## Mn6N [P-31m], (0001)-plane biaxial strain: -1.6%
r²SCAN+rVV10 results
volume: 9.6 A^3/atom

## AuCd5 [P-62m]
r2SCAN results
volume: 20.1 A^3/atom

## NiAs-type IrSn [P63/mmc]
AM05 results
volume: 19.1 A^3/atom
measured: volume = 19.05 Å³/atom (diffraction)

## Li2CuGaF6 [C2/m]
PBEsol results
volume: 11.5 A^3/atom

## MgCu2SiSe4 [I-42m]
HSE06 results
volume: 22.2 A^3/atom
measured: MgCu2SiSe4 (Pmn21): volume = 21.98 Å³/atom (293 K, diffraction)

## zinc-blende GaN [F-43m], -3% biaxial strain in the (110) plane
PET-MAD-S 1.6 (machine-learned potential) results
volume: 10.9 A^3/atom
measured: unstrained GaN (P63mc): volume = 11.52 Å³/atom (diffraction)

## NbHfCN [R3m]
r²SCAN+rVV10 results
volume: 11.4 A^3/atom

## MgVBr4 [P2/m]
r²SCAN+D3(BJ) results
volume: 26.0 A^3/atom

## Pd3CuZn2 [P4/mmm]
PBEsol results
volume: 13.4 A^3/atom

## RbCdSbBr3Cl3 [P1]
PET-OMat-S+D3(BJ) (machine-learned potential) results
remark: doubtful: it relaxed to a cell whose proportions differ from the given one's by over 8%
volume: 33.3 A^3/atom

## TaTi2W2Mo [Amm2]
PBEsol results
volume: 16.0 A^3/atom

## Sn2PbSi5 [P-42m], -2.25% uniaxial strain along [001]
HSE06 results
volume: 25.4 A^3/atom

## VSe [P63/mmc]
MACE-MPA-0 (machine-learned potential) results
remark: not the ground state
volume: 17.9 A^3/atom
measured: volume = 16.59 Å³/atom (diffraction)

## PdRuF6 [R-3], (0001)-plane biaxial strain: -1%
SevenNet-0 (machine-learned potential) results
volume: 14.0 A^3/atom

## Mg3Y6CuNi2 [Cmmm]
HSE06 results
volume: 24.1 A^3/atom

## ordered K0.5Na0.5H2N [Pm]
PBEsol results
volume: 11.9 A^3/atom

## VAg3 [Pm-3m]
r²SCAN+rVV10 results
volume: 17.0 A^3/atom

## Mn3FeAg2Al6 [I4mm]
r2SCAN results
remark: doubtful: the cell isn't fully relaxed
volume: 14.1 A^3/atom

## wurtzite CdO [P63mc]
SOGGA results
volume: 16.2 A^3/atom
measured: CdO (Fm-3m): volume = 12.95 Å³/atom (diffraction)

## Cu2SnTe3 [Imm2]
LDA results
volume: 27.6 A^3/atom

## Rh2InSn [P4/mmm]
HSE06 results
volume: 16.5 A^3/atom

## ordered NaGaS1.5Se0.5 [C2]
r2SCAN results
volume: 23.6 A^3/atom

## BaSrZn [F-43m]
rev-vdW-DF2 results
volume: 42.0 A^3/atom

## Al3NPAs [P3m1], -1% uniaxial strain along [1-100]
r2SCAN results
volume: 17.5 A^3/atom